DFT results

| Compound | Space group | System | Theory | V/N [A^3/atom] | observed |
|---|---|---|---|---|---|
| Nb₄MoN₅ | R3̄m, No. 166 | - | r2SCAN | 10.6 | - |
| KLaFeBiO6 | F-43m | - | PET-OMat-S (machine-learned potential) | 13.7 | - |
| ordered In₀.₅Ga₀.₅Te | R3m, No. 160 | - | PBE+D4 | 32.2 | - |
| ordered W₀.₂₅Mo₀.₇₅N | Fmm2, No. 42 | - | PBEsol | 10.0 | - |
| Hf₂Ti₅N₇ | Immm, No. 71 | - | GFN1-xTB (tight binding) | 9.5 | - |
| K2MnF6 | Fm-3m | - | PBEsol | 15.0 | - |
| Co₃NiAl₄ | R3, No. 146 | - | MEAM (force field) | 12.2 | - |
| SrZn₂Ge₂ | I4/mmm, No. 139 | uniaxially strained by +2% along [100] | PBEsol | 20.0 | - |
| SrFe₂ZrO₆ | P4/mmm, No. 123 | pressurized to 12 GPa | PBEsol | 9.7 | - |
| ZrTiNbN₃ | Imm2, No. 44 | under biaxial strain of -0.8% in the (001) plane | RPBE | 11.0 | - |
| SnO | Fm3̄m, No. 225 | - | CHGNet 0.3.0 (machine-learned potential) | 16.8 | SnO (P4/nmm): volume = 18.13 Å³/atom (296 K, diffraction) |
| In2GeSiO7 | Cm | +3.6% biaxial strain in the (001) plane | SevenNet-0 (machine-learned potential) | 13.3 | - |